DFT-HSE06 predicts that CdAgPt$_2$In$_2$ in P$\bar{4}$m2 (remark: without LO-TO splitting) has an ω$_{max}$(Γ) of 160 cm-1.

DFT-PBEsol gives Ta$_2$AlC in R3m an elastic constant C$_{13}$ of 131.1 GPa, an elastic constant C$_{33}$ of 346.2 GPa, an elastic constant C$_{44}$ of 153.5 GPa, an orientationally averaged unscreened plasma frequency of 5.026 eV, an in-plane Drude plasma frequency of 5.917 eV and a ħω_p,c of 2.398 eV.

DFT-PBEsol predicts that YN2 in C2/c has an electronic DOS in a window of about ±0.2 eV centered on the Fermi energy of 0.465 states/eV per atom, an orientationally averaged unscreened plasma frequency of 4.664 eV and a mean ρ$_0$ × λ over crystal directions of 11.45 10⁻¹⁶ Ω m².

DFT-r2SCAN predicts that C15 TaCr$_2$ (-2% axial strain in the [111] direction) has an average volume per atom of 13.6 Å³/atom. In experiments on unstrained TaCr2 (P63/mmc), the volume is 14.11 Å³/atom (diffraction).